{"formula": "Rb2HgSnTe4", "sg": "I-42m", "experimental value": "volume = 35.31 Å³/atom (100 K, diffraction)", "xc": "HSEsol", "volume [A^3/atom]": 35.5}
{"formula": "NiSeO4", "sg": "Cmcm", "case": "temperature: 300", "xc": "DFT-HSE06", "remark": "without scattering by spins", "maximum directional lattice thermal conductivity κ_lat at T = 300 K (BTE with HSE06 force constants) [W m⁻¹ K⁻¹]": 9.49, "average isotopically pure lattice thermal conductivity at 300 K (BTE, HSE06) [W m⁻¹ K⁻¹]": 8.14, "aa component of the lattice thermal conductivity tensor at 300 K (phonon Boltzmann equation, DFT-HSE06) [W m⁻¹ K⁻¹]": 9.49, "κL along b at 300 K (BTE, HSE06) [W m⁻¹ K⁻¹]": 8.03, "component of the lattice thermal conductivity tensor along c at 300 K (DFT-HSE06, BTE) [W m⁻¹ K⁻¹]": 6.55}
{"formula": "HgCd2S3", "sg": "Imm2, no. 44", "xc": "DFT-r2SCAN", "net magnetic moment μ [μB/atom]": 0.00}
{"formula": "TiTaMo", "sg": "C2/m", "xc": "r2SCAN+rVV10", "shear modulus [GPa]": 75, "Young's modulus E [GPa]": 200}
{"formula": "Ho3Y", "sg": "P63/mmc", "xc": "DFT-PBEsol", "formation energy per atom [eV/atom]": 0.00}
{"formula": "Ti5C4N", "sg": "R-3m, no. 166", "xc": "r2SCAN+rVV10, for the best-conducting or the mean polarisation", "remark": "above a zero of ε1 at 1.15 eV that is too damped to count", "energy of the lowest-lying plasmon mode for the most conducting or the mean polarization [eV]": 12.21}
{"formula": "In2GeS4", "sg": "C2/m, no. 12", "xc": "DFT-r2SCAN", "density [g/cc]": 4.56, "formation energy with respect to competing phases [meV atom⁻¹]": 76}
{"formula": "Ga2Al4O9", "sg": "C2/m, no. 12", "case": "temperature: 300, grain: 1", "xc": "DFT-r2SCAN", "lattice thermal conductivity along the most conductive direction at 300 K (BTE, r2SCAN) [W m⁻¹ K⁻¹]": 22.27, "average lattice thermal conductivity κL at 300 K without isotope scattering (Boltzmann transport equation, r2SCAN) [W m⁻¹ K⁻¹]": 20.49, "four-phonon contribution to the total scattering rate of heat-carrying phonons at 300 K (BTE, r2SCAN) [%]": 2.5, "phonon mean free path at which the normalized cumulative κL reaches 0.5 (BTE with r2SCAN, T = 300 K) [nm]": 115.5, "κL along a at 300 K (BTE, r2SCAN) [W m⁻¹ K⁻¹]": 17.63, "component of the lattice thermal conductivity tensor along b at 300 K (DFT-r2SCAN, BTE) [W m⁻¹ K⁻¹]": 22.27}
{"formula": "orthorhombic tritantalum pentanitride", "xc": "HSE06+D3", "net magnetic moment μ [μB/atom]": 0.00}
{"formula": "Co2FeO4", "sg": "Imma", "xc": "r2SCAN+U", "volume [A^3/atom]": 10.1}
{"formula": "Zr6MnBi2", "sg": "P-62m", "case": "(11-21) surface", "xc": "r2SCAN+rVV10", "E_surf [J/m²]": 1.66}
{"formula": "FeNbTe3", "sg": "P21/m, no. 11", "xc": "DFT-r2SCAN", "formation energy per atom [eV/atom]": -0.38}
{"formula": "Sc6TeSe2", "sg": "P21/c, no. 14", "case": "(011) facet", "xc": "DFT-r2SCAN", "E_surf [J/m²]": 0.80}
{"formula": "spinel Sn3N4", "sg": "Fd-3m", "experimental value": "shear modulus = 64 GPa (γ, spinel, nanoindentation)", "xc": "DFT-r2SCAN", "shear modulus [GPa]": 107, "Young's modulus E [GPa]": 270}
{"formula": "KIr2Sb2", "sg": "I4/mmm, no. 139", "case": "(001) facet", "xc": "r2SCAN+rVV10", "E_surf [J/m²]": 0.40}
{"formula": "Cu2HgSiTeS3", "sg": "Cm, no. 8", "xc": "r2SCAN+rVV10", "shear modulus [GPa]": 26, "Young's modulus E [GPa]": 70}